Computed values

compound, symmetry, system, functional, remark, result, measured
Al3AsSb2, P3m1, -, PBE, -, wavenumber of the lowest-lying optical phonon at the Brillouin zone centre (negative if imaginary) 49.01 1/cm, -
cubic titanium carbide, -, -, PBEsol, -, bulk elastic modulus 267 GPa, "bulk modulus = 247 GPa (initial value from lattice parameter compression, shock-based marker pressure scale, high-pressure X-ray diffraction)"
NbSe2Br2, No. 12, -, r2SCAN+D3(BJ)-ATM, doubtful, mean clamped-ion dielectric constant 6.636; zero-frequency electronic refractive index (directional average) 2.576, -
HfTa2Nb4N7, No. 12, -, PBE, -, cell volume per atom 11.0 Å^3/atom, -
CdMnTe2, No. 8, +0.75% [100]/[010] shear strain, HSEsol, -, maximum site-projected spin moment 4.422 Bohr magnetons, -
ordered Sn0.375Ge0.625, No. 156, under uniaxial strain of +2.25% in the [11-20] direction, GFN1-xTB (tight binding), -, strain-induced change in total energy 1.355 meV/atom; tension-positive uniaxial stress 0.806 GPa, -
NaCuSc2Te4, No. 123, -, PET-OMAD-S (machine-learned potential), without LO-TO splitting, ω_max(Γ) 254 1/cm, -
magnesium diselenite, No. 15, under uniaxial strain of -1.2% in the [001] direction, PET-OMat-S+D3(BJ) (machine-learned potential), -, cell volume per atom 13.3 Å^3/atom, -
monoclinic lithium carbonate, -, -0.75% biaxial strain parallel to (100), PBE+D4, doubtful, hole effective mass (harmonic mean over directions) 5.893 m0, -
RuSbBr6, P-31m, on the lattice of RuIrBr6, PBE+D3(BJ), -, calculated band gap 0.00 eV, -
ordered Li0.5Na0.5TaO3, No. 123, -, SevenNet-l3i5+D3(BJ) (machine-learned potential), -, cell volume per atom 12.4 Å^3/atom, -
SrAl2NbO6, No. 123, -, PBE, -, ΔEf -2.50 eV per atom, -
Sr2VSi2O8, No. 100, -, PBE+U, -, cell volume per atom 14.1 Å^3/atom, -
HfPtS4, No. 12, -, r2SCAN+rVV10, -, hole effective mass (harmonic mean over directions) 1.028 m0, -
1T-titanium diselenide, No. 164, -1.6% biaxial strain parallel to (0001), r2SCAN+rVV10, -, cell volume per atom 21.6 Å^3/atom, unstrained TiSe2 (P-3m1): volume = 21.60 Å³/atom (diffraction)
ZrMoSi2, Pmm2, -, PBE, doubtful: it includes the strain energy of another functional's geometry, ΔEf -0.35 eV per atom, -
B2 cesium fluoride, -, -, PBEsol, -, bulk elastic modulus 32 GPa, "CsF (rock-salt, Fm-3m): bulk modulus = 23.5 GPa"
Fe2PtNi5, No. 47, -3% biaxial strain parallel to (001), MS2, -, magnetic moment 1.31 μB per atom, -
CuO2, Fd-3m, at 8 GPa, PBE, -, average DOS within approximately ±0.4 eV of the Fermi level 0.785 states/eV per atom; spin polarization near EF 60.73 %; maximum site-projected spin moment 0.345 Bohr magnetons, -
1T-SnSe2, P-3m1, +1.5% biaxial strain in the (0001) plane, GW (G0W0@PBE), -, calculated Eg^dir 0.861 eV, "unstrained SnSe2 (CdI2 type, P-3m1): smallest direct gap = 1.62 eV (single crystal, 300 K, forbidden direct transitions, optical absorption edge)"
ordered Sn0.5Ge0.5S0.5Se0.5, No. 156, -, PBEsol, without LO-TO splitting, ω_max(Γ) 259 1/cm, -
AlNO4, No. 152, +1.5% [0001]/[1-100] shear strain, r2SCAN, -, strain-induced change in total energy 0.345 meV/atom; τ 0.727 GPa, -
TiMoN2, R-3m, -, PBE, -, average DOS within approximately ±0.2 eV of the Fermi level 0.559 states/eV per atom; average vF 5.275 10⁵ m/s, -
CdI2-type nickel dioxide, -, -0.5% biaxial strain parallel to (0001), PET-MAD-S 1.6+D3(BJ) (machine-learned potential), -, cell volume per atom 9.9 Å^3/atom, -